Computed values

According to PET-OMat-S (machine-learned potential), the barium germanide BaGe (Cmcm) has a lowest zone-center optical phonon frequency (negative if imaginary) of 67.44 cm-1.

According to SevenNet-0 (machine-learned potential), the lutetium tantalum oxide LuTaO$_{4}$ (P2$_{1}$/c) has an atomic volume of 12.5 Å3/atom. Experiment gives LuTaO4 (P2/c) a volume of 11.92 Å³/atom (diffraction).